crystal & symmetry & case & lab value & method & remark & compression modulus [GPa] \\
\hline
MnFePt3Ni3 & C2/m & - & - & SevenNet-0 (machine-learned potential) & - & 161 \\
In$_2$AgAsSe$_2$ & No. 119 & - & - & r²SCAN & - & 53 \\
anatase-type SnO2 & I41/amd & - & SnO2 (P42/mnm): bulk modulus = 205 GPa & GGA-PBEsol & - & 152 \\
RhCo6Pt & P-6m2 & - & - & LDA & - & 257 \\
CoCuNaTeSe & No. 156 & - & - & PET-OMat-S (machine-learned potential) & - & 36 \\
CsCl-type FeSi & - & - & bulk modulus = 225 GPa (powder, experimental equation of state to 67 GPa) & GGA-PBEsol & - & 261 \\
Ti2SiPTe2 & P-4m2 & - & - & r²SCAN+D3(BJ) & - & 57 \\
Bi$_2$MgTe$_4$ & No. 166 & - & - & rev-vdW-DF2 & - & 35 \\
Ga$_2$Al$_5$As$_4$Bi$_3$ & No. 160 & fixed Ga$_2$Al$_5$P$_4$Bi$_3$ cell & - & PET-OMAD-S (machine-learned potential) & - & 71 \\
WNb$_2$SiGe$_5$ & No. 5 & - & - & PET-MAD-S 1.6 (machine-learned potential) & - & 149 \\
Ba$_2$KO$_6$I & No. 225 & - & - & LDA & - & 97 \\
Li$_2$TeI$_6$ & No. 148 & - & - & r²SCAN+D3(BJ) & - & 14 \\
AlLa$_2$Te & No. 166 & - & - & SevenNet-l3i5 (machine-learned potential) & doubtful: it relaxed to a cell whose proportions differ from the given one's by over 8% & 42 \\
Mo2NbW5 & Cmmm & on the lattice of Ta2NbW5 & - & GGA-PBEsol & - & 260 \\
GaAu$_3$Mg$_4$ & No. 166 & - & - & PET-OMAD-S (machine-learned potential) & - & 76 \\
HgCuAgGeTe$_4$ & No. 40 & - & - & PET-OMat-S (machine-learned potential) & - & 40 \\